MACE-MPA-0 (machine-learned potential) gives Sr2ZrNbO6 (P4/mmm) an isotropic shear modulus μ (Hill approximation) of 77.58 GPa, a Young's modulus (Voigt–Reuss–Hill average) of 200.1 GPa, a C11 of 316.3 GPa, a C12 of 81.00 GPa, a C13 of 81.96 GPa and a C33 of 306.5 GPa.

SevenNet-l3i5 (machine-learned potential) predicts that Hf4TiCN4 (R3m) has an isotropic shear modulus μ (Hill approximation) of 127.2 GPa, a Young's modulus (Voigt–Reuss–Hill average) of 324.8 GPa, a C11 of 406.6 GPa, a C12 of 161.2 GPa, a C13 of 167.7 GPa and a C33 of 381.8 GPa. Experiment gives Hf4TiCN4 (alloy, Fm-3m) a Young's modulus of 410 GPa (sound velocity).

r2SCAN predicts that BaLaZr2O6 (Fm-3m) has an isotropic shear modulus μ (Hill approximation) of 56.72 GPa, a Young's modulus (Voigt–Reuss–Hill average) of 153.0 GPa, a C11 of 322.1 GPa, a C12 of 92.13 GPa, a C44 of 33.84 GPa and a ν (Hill average) of 0.349.

PET-MAD-S 1.6 (machine-learned potential) gives cubic osmium disulfide (Pa-3) (keeping the FeS2 lattice) an isotropic shear modulus μ (Hill approximation) of 176.3 GPa, a Young's modulus (Voigt–Reuss–Hill average) of 448.1 GPa, a C11 of 666.8 GPa, a C12 of 155.8 GPa, a C44 of 136.9 GPa and a ν (Hill average) of 0.271.

MACE-MPA-0 (machine-learned potential) predicts that monoclinic Ti2MoNiSi4 (Pm) has an isotropic shear modulus μ (Hill approximation) of 67.01 GPa and a Young's modulus (Voigt–Reuss–Hill average) of 173.2 GPa.

PET-OMat-S (machine-learned potential) gives monoclinic Sn2GeSi3N8 (Pm) an isotropic shear modulus μ (Hill approximation) of 61.54 GPa, a Young's modulus (Voigt–Reuss–Hill average) of 160.2 GPa, a ν (Hill average) of 0.302, a HV (empirical estimate) of 9.293 GPa, a polycrystalline longitudinal sound velocity of 6.802 km/s and a S-wave velocity of the polycrystalline material of 3.624 km/s.

EAM (force field) gives CoPt2Cu (P-6m2) an isotropic shear modulus μ (Hill approximation) of 47.39 GPa, a Young's modulus (Voigt–Reuss–Hill average) of 132.0 GPa, a C11 of 297.4 GPa, a C12 of 206.3 GPa, a C13 of 153.7 GPa and a C33 of 254.3 GPa.

PBE predicts that cubic lead zirconate (initial space group: Pm-3m) has an isotropic shear modulus μ (Hill approximation) of 77.60 GPa, a Young's modulus (Voigt–Reuss–Hill average) of 199.7 GPa, an E − E(I4/m) of 12.92 meV per atom, a ν (Hill average) of 0.287 and a polycrystalline longitudinal sound velocity of 5.753 km/s.

PBEsol predicts that cubic SrBaHf2O6 (Fm-3m) has an isotropic shear modulus μ (Hill approximation) of 107.6 GPa, a Young's modulus (Voigt–Reuss–Hill average) of 268.1 GPa, a C11 of 364.5 GPa, a C12 of 81.45 GPa and a C44 of 89.51 GPa.

PET-OMat-S (machine-learned potential) gives AgCu2Sn (P-6m2) an isotropic shear modulus μ (Hill approximation) of 13.50 GPa, a Young's modulus (Voigt–Reuss–Hill average) of 38.47 GPa, a C11 of 87.74 GPa, a C12 of 80.61 GPa, a C13 of 78.31 GPa and a C33 of 138.6 GPa.

MACE-MPA-0 (machine-learned potential) gives ErAl2 (Fd-3m) an isotropic shear modulus μ (Hill approximation) of 59.45 GPa, a Young's modulus (Voigt–Reuss–Hill average) of 142.3 GPa, a C11 of 162.1 GPa, a C12 of 36.39 GPa, a C44 of 57.28 GPa and a ν (Hill average) of 0.197.

SevenNet-l3i5 (machine-learned potential) gives cubic Yb3SnO (Pm-3m) an isotropic shear modulus μ (Hill approximation) of 38.27 GPa, a Young's modulus (Voigt–Reuss–Hill average) of 96.36 GPa, a C11 of 117.6 GPa, a C12 of 41.08 GPa and a C44 of 38.30 GPa.

LDA gives HfO2 (P42/nmc) an isotropic shear modulus μ (Hill approximation) of 93.39 GPa, a Young's modulus (Voigt–Reuss–Hill average) of 246.4 GPa, a C11 of 431.3 GPa, a C12 of 258.3 GPa and a C13 of 81.88 GPa. Measurements on HfO2 (P21/c) find a shear modulus of 109.2 GPa (powder, sonic resonance at room temperature). Measurements on HfO2 (phase not stated) find a Young's modulus of 220 GPa.

MACE-MPA-0 (machine-learned potential) gives Nb2RuCo (P4/mmm) (remark: not the ground state) an isotropic shear modulus μ (Hill approximation) of 43.94 GPa, a Young's modulus (Voigt–Reuss–Hill average) of 122.9 GPa, a C11 of 269.9 GPa, a C12 of 157.6 GPa, a C13 of 179.1 GPa and a C33 of 237.7 GPa.

PET-OMAD-S (machine-learned potential) gives rhombohedral Li7BiO6 (R3) (keeping the Li7NbO6 lattice) an isotropic shear modulus μ (Hill approximation) of 60.74 GPa, a Young's modulus (Voigt–Reuss–Hill average) of 154.0 GPa, a C11 of 183.8 GPa, a C12 of 64.19 GPa, a C13 of 79.15 GPa and a C33 of 181.7 GPa.

MACE-MPA-0 (machine-learned potential) predicts that monoclinic Sn2GeSi5 (Cm) has an isotropic shear modulus μ (Hill approximation) of 29.07 GPa and a Young's modulus (Voigt–Reuss–Hill average) of 76.31 GPa.